{"compound": "MgGeN2", "space_group": "P3m1", "system": "+1% biaxial strain in the (0001) plane", "method": "HSE03", "computed direct band gap [eV]": 0.885, "expt.": "MgGeN2 (Pna21): band gap = 4.28 eV (film, optical transmittance)"}
{"compound": "Au3In3N2Sb2", "space_group": "P4mm", "system": "pressure: 2 GPa", "method": "DFT-LDA", "DOS within ~0.2 eV of E_F [states/eV per atom]": 0.417}
{"compound": "NbMoS3Se", "space_group": "P3m1", "system": "(0001) in-plane biaxial strain of +2.4%", "method": "PBE+D3(BJ)", "DOS within ~0.2 eV of E_F [states/eV per atom]": 0.470, "elastic strain energy [meV atom⁻¹]": 14.86, "mean in-plane stress (negative in compression) [GPa]": 5.383}
{"compound": "spinel Sn3N4", "space_group": "Fd-3m", "method": "LAK", "average volume per atom [Å^3/atom]": 13}